compound & symmetry & case & expt. & functional & volume [Å³/atom] \\
\hline
monoclinic TaWSi₄ & C2/m & +1.2% isotropic strain within the (010) plane & - & CHGNet 0.3.0 (machine-learned potential) & 14.3 \\
rhombohedral HfZrCN & R3m & -0.8% isotropic strain within the (0001) plane & - & MACE-MPA-0 (machine-learned potential) & 12.1 \\
monoclinic ordered Mg₀.₂Zn₀.₈O & Cm & -2.4% isotropic strain within the (100) plane & - & PBE & 12.1 \\
rhombohedral SnCdSSe & R3m & - & - & PBEsol & 23.0 \\
rhombohedral ordered In₀.₄Ga₀.₆P & R3m & pressurized to 6 GPa & - & GFN1-xTB (tight binding) & 22.1 \\
CaF2-type PtGa₂ & - & - & volume = 17.21 Å³/atom (diffraction) & PET-OMAD-S (machine-learned potential) & 17.3 \\
orthorhombic Ga₃PSb₂ & C222 & - & - & MACE-MPA-0 (machine-learned potential) & 26.4 \\
trigonal Al₃PAsSb & P3m1 & -4.5% isotropic strain within the (0001) plane & - & LAK & 23.1 \\
trigonal ordered MoS₀.₅Se₀.₅Te & P3m1 & +1% isotropic strain within the (0001) plane & - & rev-vdW-DF2 & 22.5 \\
Ba3Sn2 & P43212 & - & - & MACE-MPA-0 (machine-learned potential) & 39.9 \\
orthorhombic Au₄PbGeP₄ & Amm2 & - & - & PET-OMat-S (machine-learned potential) & 20.9 \\
tetragonal ordered Na₀.₅Li₀.₅ScTe₂ & P4/mmm & - & - & PET-OMAD-S (machine-learned potential) & 25.5 \\
trigonal Au₄Ni₂Pd₃Sb₃ & P3m1 & - & - & MACE-MPA-0 (machine-learned potential) & 20.3 \\
tetragonal Cu₂Co₃Ni₃ & P4̄m2 & - & - & PBEsol & 10.6 \\
tetragonal InNbO₄ & I4̄m2 & - & InNbO4 (P2/c): volume = 11.96 Å³/atom (diffraction) & PBEsol & 13.9 \\
hexagonal TiWAl & P6̄m2 & - & - & EAM (force field) & 17.8 \\